First-principles data

With MS2, we obtain for Mn3Ta2O8 (space group I41/a) a spin moment per Mn atom of 4.15 μ_B.
With r2SCAN0, we obtain for orthorhombic SrPbO3 (space group Pnma) (using the r²SCAN-relaxed structure) a theoretical band gap of 2.18 eV. As measured, it has a band gap of 1.76 eV (optical).